Calculated properties

formula	space group	system	theory	remark	result	experiment
Ga5AlP3As3	Cm	[100] axis strained uniaxially by +2%	GFN1-xTB (tight binding)	-	E_strained − E_unstrained 1.937 meV/atom; tension-positive uniaxial stress 1.371 GPa	-
D022-TiGa3	I4/mmm	(100) plane strained biaxially by +1.6%	PBE	-	volume 16 A^3/atom	unstrained TiGa3 (I4/mmm): volume = 15.75 Å³/atom (diffraction)
FeS	P63/mmc	-	PET-OMat-S (machine-learned potential)	doubtful: it relaxed to a cell whose proportions differ from the given one's by over 8%	lowest optical-branch frequency at the BZ center (negative for an imaginary mode) 111.0 cm⁻¹	-
Zn4SSe2Te	P3m1	under biaxial strain of +2.4% in the (0001) plane, other dimensions fixed	PBEsol+D3(BJ)	-	hole conductivity effective mass (directional harmonic mean) 0.264 mₑ; E_strained − E_unstrained 10.82 meV/atom; avg. in-plane stress (+ = tension) 3.436 GPa	-
Tl2Ga2SeTe3	Fmm2	under biaxial strain of +2% in the (100) plane, other dimensions fixed	PBEsol	-	mean nearest-neighbour (NN) spacing 2.751 Å; minimum distance from Se to its nearest neighbors 2.457 Å; d_max from Se to its first coordination shell 2.457 Å	-
HgInS2	P63/mmc	-	PBEsol	-	volume 21 A^3/atom	-
As2Te3	-	ultrathin sheet	r²SCAN	-	ionization energy 4.9 eV	-
BaCd	Pm-3m	-	RPBE	without LO-TO splitting	highest-frequency Γ mode without LO–TO splitting 73 cm⁻¹	-
HfVSi2	R-3m	-	r²SCAN	-	average DOS within approximately ±0.2 eV of the Fermi level 0.777 states/eV per atom; mean Fermi speed 2.835 10⁵ m/s	-
SrSnHfZrO6	R3m	(0001) plane strained biaxially by -1%	PBE	-	length of lattice vector a 5.832 Å; unit-cell parameter c 14.77 Å; crystallographic density D_x 6.553 g/cm3; mean nearest-neighbour (NN) spacing 2.122 Å; minimum distance from Hf to its nearest neighbors 1.998 Å; d_max from Hf to its first coordination shell 2.190 Å	-
CeNiAs	P63/mmc	-	PET-OMat-S (machine-learned potential)	-	volume 19 A^3/atom	-
hexagonal BN	-	+3% [1-100] uniaxial strain, lateral dimensions fixed	HSE06@PBE	-	calculated E_g^dir 4.686 eV	BN (hexagonal (h-BN), P63/mmc): smallest direct gap = 6.45 eV (film, doped, 300 K, photocurrent excitation spectroscopy)
WMoS2Se2	P-6m2	-	GFN1-xTB (tight binding)	doubtful: it relaxed to a cell whose proportions differ from the given one's by over 8%	lowest optical-branch frequency at the BZ center (negative for an imaginary mode) 24.31 cm⁻¹	-
Ga2BP3	Imm2	at 20 GPa	r²SCAN	doubtful	CBM effective mass 0.31 mₑ	-
rhombohedral Al4C3	-	under biaxial strain of +1.6% in the (0001) plane, other dimensions fixed	PBE	-	hole conductivity effective mass (directional harmonic mean) 0.689 mₑ; E_strained − E_unstrained 7.703 meV/atom; avg. in-plane stress (+ = tension) 6.415 GPa	-
In3GaTe4	I422	+3% biaxial strain in the (110) plane, other dimensions held	r²SCAN	-	E_strained − E_unstrained 10.24 meV/atom; avg. in-plane stress (+ = tension) 1.630 GPa	-
CdZnC4N4S4	I-4	[001] axis strained uniaxially by +2.4%	PBEsol	-	length of lattice vector a 10.99 Å; unit-cell parameter c 4.793 Å; crystallographic density D_x 2.353 g/cm3; mean nearest-neighbour (NN) spacing 1.459 Å; minimum distance from C to its nearest neighbors 1.175 Å; d_max from C to its first coordination shell 1.175 Å	unstrained CdZnC4N4S4 (I-4): a = 11.135, c = 4.376 Å (X-ray diffraction)
Cs2RbCl3	I4/mmm	-	r2SCAN+D4+SOC	doubtful: it includes the strain energy of another functional's geometry	formation energy -2.3 eV per atom	-
Re2N3F3	C2	+1.5% uniaxial strain along [001]	r²SCAN	doubtful	average DOS within approximately ±0.2 eV of the Fermi level 0.106 states/eV per atom	-
CdMnZnS3	Imm2	(001) plane strained biaxially by -1.5%	PET-OMat-S+D3(BJ) (machine-learned potential)	-	E_strained − E_unstrained 1.637 meV/atom; avg. in-plane stress (+ = tension) -0.823 GPa	-
YSc2InN4	I-4m2	-1.6% uniaxial strain along [110]	PBEsol	-	hole conductivity effective mass (directional harmonic mean) 0.351 mₑ; E_strained − E_unstrained 3.280 meV/atom; tension-positive uniaxial stress -5.198 GPa	-
B2 RbCl	-	-	GW (G0W0 from PBE)	-	calculated E_g^dir 7.618 eV	RbCl (Fm-3m): band gap = 8.3 eV
WMoSe4	P-6m2	-2.4% biaxial strain in the (0001) plane	GFN1-xTB (tight binding)	doubtful: it relaxed to a cell whose proportions differ from the given one's by over 8%	E_strained − E_unstrained 12.81 meV/atom; avg. in-plane stress (+ = tension) -4.609 GPa	-
Zn5SSe2Te2	R3m	-	PBEsol	-	volume 24 A^3/atom	-
TaSiC2	P-4m2	-	PBE	-	crystallographic density D_x 7.747 g/cm3; mean nearest-neighbour (NN) spacing 1.976 Å; length of lattice vector a 3.228 Å; unit-cell parameter c 4.794 Å; avg. NN distance at the Ta site (4 neighbors) 2.087 Å	-
hcp Hf	P63/mmc	-	CHGNet 0.3.0 (machine-learned potential)	-	volume 22 A^3/atom	volume = 22.38 Å³/atom (diffraction)
Al3FeCo2Ni2	I4mm	-	EAM (force field)	-	volume 13 A^3/atom	-
Au5CuSn6	P-3m1	(0001) plane strained biaxially by +0.8%	PBE+D3	-	average DOS within approximately ±0.4 eV of the Fermi level 0.340 states/eV per atom	-
TaNb3N4	Pmm2	-1% biaxial strain in the (001) plane	PBE	-	average DOS within approximately ±0.2 eV of the Fermi level 0.201 states/eV per atom; E_strained − E_unstrained 4.438 meV/atom; avg. in-plane stress (+ = tension) -6.706 GPa	-
PdIn	Pm-3m	-	r²SCAN	-	average DOS within approximately ±0.2 eV of the Fermi level 0.315 states/eV per atom; mean Fermi speed 11.04 10⁵ m/s; modulus of rigidity (Hill average) 33.62 GPa; polycrystalline Young's modulus (Hill) 93.03 GPa; elastic stiffness coefficient c11 153.8 GPa; elastic stiffness coefficient c12 122.6 GPa	-
SnMgO2	Imma	-	LDA	-	volume 16 A^3/atom	-
K4HgCS	R3m	under biaxial strain of +2% in the (0001) plane, other dimensions fixed	HSE06	-	calculated energy gap 0.8 eV	-